Calculated properties

GaN was studied in DFT (PBEsol), where its isotropic shear modulus μ (Hill approximation) equals 107.9 GPa, its E_VRH equals 271.8 GPa, its elastic tensor component C11 equals 345.3 GPa, its elastic tensor component C12 equals 127.3 GPa, its elastic tensor component C13 equals 91.47 GPa and its elastic tensor component C33 equals 384.5 GPa. Experimentally, it has a shear modulus of 120 GPa (isotropic average), a Young's modulus of 320 GPa, a C11 of 390 GPa (298 K), a C12 of 141 GPa (wurtzite, 300 K), a C13 of 108 GPa (wurtzite) and a C33 of 398 GPa (wurtzite). Within DFT (PBEsol), Ru₂GeTa (P4/mmm, tetragonal) (remark: doubtful) is found to have a mean density of states in a window of roughly ±0.2 eV centred on E_F of 0.981 states/eV per atom, a Fermi velocity averaged over the Fermi surface of 2.568 10⁵ m/s, a direction-averaged ω_p of 4.274 eV, a Drude ħω_p (ab-plane component) of 4.954 eV, a free-carrier plasma energy in the c direction of 2.390 eV and a ρλ along the c-axis of 27.68 10⁻¹⁶ Ω m². Within PET-OMat-S (machine-learned potential), AgBiTe₂ (R3̄m, rhombohedral) is found to have a ΔH_f of -0.14 eV/atom. Within spline MEAM (force field), Ta (Im-3m) (+1% biaxial strain in the (001) plane) is found to have a mean atomic volume of 18.5 Å³/atom. In experiments on unstrained Ta (Im-3m), the volume is 18.06 Å³/atom (diffraction). Within DFT (PBEsol), ζ′-Au₅Sn (+1.6% [0001] uniaxial strain) is found to have a unit-cell parameter a of 5.040 Å, a unit-cell edge length c of 14.70 Å, a volumetric mass density of 17.00 g cm⁻³, a mean nearest-neighbor separation of 2.889 Å, a shortest Sn–neighbor distance in the first coordination shell of 2.911 Å and a longest center-to-vertex distance in the Sn coordination polyhedron of 2.978 Å. Measurements on unstrained Au5Sn (ζ', hcp, R32) find a density of 17.08 g/cm³. Measurements on unstrained Au5Sn (R32) find a = 5.092, c = 14.333 Å (diffraction). Within DFT (PBEsol), Ga₂NP (R3m, rhombohedral) is found to have a ΔH_f of -0.24 eV/atom. NiCl (Fm3̄m, cubic) was studied in DFT (PBEsol), where its volumetric mass density equals 5.475 g cm⁻³, its mean nearest-neighbor separation equals 2.426 Å, its unit-cell parameter a equals 4.852 Å and its average of the 6 shortest interatomic distances from the Cl site equals 2.426 Å. Within PET-OMat-S (machine-learned potential), cubic diamond (C) (+1.6% [001] uniaxial strain) is found to have a mean atomic volume of 5.8 Å³/atom. Measurements on unstrained C (Fd-3m) find a volume of 5.67 Å³/atom (283 K, diffraction). Within LDA (VWN), rocksalt YSe is found to have a mean density of states in a window of roughly ±0.2 eV centred on E_F of 0.497 states/eV per atom, a Fermi velocity averaged over the Fermi surface of 8.460 10⁵ m/s, a direction-averaged ω_p of 6.495 eV and a mean ρ_0 × λ over crystal directions of 10.45 10⁻¹⁶ Ω m². Within PET-OMAD-S (machine-learned potential), KTaO3 (Pm-3m) (remark: without LO-TO splitting) is found to have a highest Γ-point phonon frequency of 525 1/cm. As measured, it has a highest zone-centre phonon of 543 cm⁻¹ (powder, 300 K, infrared reflectivity). Within DFT (PBEsol), Ti₂Ag (I4/mmm, tetragonal) (ε_biax = +3% in the (001) plane) is found to have a product of resistivity and electron mean free path in the ab plane of 18.72 10⁻¹⁶ Ω m², a ρλ along the c-axis of 11.68 10⁻¹⁶ Ω m², an energy relative to the unstrained structure of 6.301 meV atom⁻¹ and a mean in-plane stress σ_∥ (positive = tensile) of 2.439 GPa. AlAs (ε_biax = +1.6% in the (111) plane) was studied in PBE+D3, where its conduction-band effective mass equals 0.33 mₑ. When unstrained AlAs (zinc blende, F-43m) is measured, the electron mass is 0.71 m_e (density-of-states). Within PET-MAD-S 1.6+D3(BJ) (machine-learned potential), moissanite-6H (SiC) (relaxed from P63mc) is found to have a mean atomic volume of 10.2 Å³/atom. Experiment gives it a volume of 10.36 Å³/atom (6-layer polytype, diffraction). BaBr₂ (Pnma, orthorhombic) (constrained to the BaCl₂ lattice) was studied in SCAN (remark: doubtful), where its hole effective mass (harmonic mean over directions) equals 0.880 mₑ. Within DFT (r2SCAN), hexagonal close-packed Y (P = 3 GPa) is found to have a mean atomic volume of 31.3 Å³/atom. When Y (P63/mmc) at ambient pressure is measured, the volume is 33.01 Å³/atom (diffraction). Within PET-OMat-S (machine-learned potential), InAl2Sb3 (P3m1) is found to have a mean atomic volume of 32.2 Å³/atom. ordered In₀.₅Al₀.₅N (P3m1, trigonal) was studied in HSE03, where its calculated minimum direct band gap equals 1.868 eV. When In0.5Al0.5N (alloy, wurtzite, P63mc) is measured, the optical gap is 2.56 eV (film, sputtered on sapphire, degenerate n-type 10^20-10^21 cm-3, Burstein-Moss shifted). Cs₂SnBr₅Cl (I4mm, tetragonal) was studied in optB88-vdW, where its ΔH_f equals -1.65 eV/atom. zinc-blende BP (F-43m) (at 4 GPa) was studied in PET-MAD-S 1.6 (machine-learned potential), where its mean atomic volume equals 11.4 Å³/atom. When BP (F-43m) at ambient pressure is measured, the volume is 11.68 Å³/atom (diffraction). Within PET-OMat-S (machine-learned potential), Al (Fm-3m) is found to have an isotropic shear modulus μ (Hill approximation) of 26.71 GPa, an E_VRH of 71.72 GPa, a polycrystalline Poisson's ratio ν (Hill average) of 0.343, a longitudinal wave speed c_L in a polycrystal of 6.397 km s⁻¹, a v_t (polycrystal) of 3.129 km s⁻¹ and a θ_D^el of 411.6 K. Experimentally, it has a shear modulus of 25 GPa, a Young's modulus of 70.6 GPa (fcc, 293 K), a Poisson's ratio of 0.33 (fcc), a longitudinal speed of sound of 6.32 km/s (at 5 MHz), a transverse speed of sound of 3.04 km/s (polycrystal, 295 K) and a Debye temperature of 390 K (fcc, calorimetric, approximate). InAl₂P₂As (I4̄m2, tetragonal) was studied in GW (G0W0@PBE), where its calculated band gap equals 2.13 eV. Within hybrid DFT (HSE06), CdS (P6₃mc, hexagonal) is found to have a calculated band gap of 2.24 eV. In the lab, CdS (phase not stated) shows a band gap of 2.4 eV (bulk macrocrystals). half-Heusler TiNiSn was studied in DFT (PBEsol), where its bulk modulus K equals 138 GPa. As measured, TiNiSn (F-43m) has a bulk modulus of 124.9 GPa. Within DFT (PBEsol), hexagonal NbB₂ (+1% [112̄0] uniaxial strain) (remark: without LO-TO splitting) is found to have a highest Γ-point phonon frequency of 803 1/cm. Within DFT (r2SCAN), antifluorite Rb2S (Fm-3m) is found to have a mean atomic volume of 39.2 Å³/atom. Experimentally, it has a volume of 37.31 Å³/atom (diffraction). Within DFT (PBEsol), antifluorite Na2S (Fm-3m) is found to have a volumetric mass density of 1.882 g cm⁻³, a mean nearest-neighbor separation of 2.817 Å, a unit-cell parameter a of 6.506 Å and an average of the 4 shortest interatomic distances from the Na site of 2.817 Å. In experiments on it, the density is 1.86 g/cm³ (298 K) and a = 6.526 Å (antifluorite). Within DFT (PBE), ordered GaP₀.₅As₀.₅ (R3̄m, rhombohedral) is found to have a mean density of states in a window of roughly ±0.2 eV centred on E_F of 0.459 states/eV per atom and a Fermi velocity averaged over the Fermi surface of 8.191 10⁵ m/s. Within PET-OMAD-S (machine-learned potential), L21 ScAu₂In is found to have an isotropic shear modulus μ (Hill approximation) of 29.60 GPa, an E_VRH of 81.51 GPa, an elastic tensor component C11 of 126.2 GPa, an elastic tensor component C12 of 102.2 GPa, an elastic tensor component C44 of 53.27 GPa and a polycrystalline Poisson's ratio ν (Hill average) of 0.377. AlB2-type TiB₂ (P6/mmm, hexagonal) (P = 2.5 GPa) was studied in PET-OMAD-S (machine-learned potential) (remark: without LO-TO splitting), where its highest Γ-point phonon frequency equals 897 1/cm. Within DFT (PBEsol), stishovite (SiO₂) (P4₂/mnm, tetragonal) is found to have an isotropic shear modulus μ (Hill approximation) of 209.7 GPa, an E_VRH of 507.6 GPa, an elastic tensor component C11 of 419.4 GPa, an elastic tensor component C12 of 196.3 GPa, an elastic tensor component C13 of 186.3 GPa and an elastic tensor component C33 of 715.5 GPa. In experiments on SiO2 (P42/mnm), the shear modulus is 220 GPa (stishovite), the Young's modulus is 536.2 GPa (stishovite), the C11 is 453 GPa (stishovite (rutile structure), 298 K), the C12 is 211 GPa (stishovite (rutile structure), 298 K), the C13 is 203 GPa (stishovite (rutile structure), 298 K) and the C33 is 776 GPa (stishovite (rutile structure), 298 K). WRu₂In (Fm3̄m, cubic) (constrained to the WRu₂Al lattice) was studied in WC, where its mean density of states in a window of roughly ±0.2 eV centred on E_F equals 1.056 states/eV per atom and its Fermi velocity averaged over the Fermi surface equals 2.414 10⁵ m/s. Within DFT (PBEsol), Mo₂RuCu (P4mm, tetragonal) is found to have a mean density of states in a window of roughly ±0.2 eV centred on E_F of 1.005 states/eV per atom and a Fermi velocity averaged over the Fermi surface of 2.567 10⁵ m/s.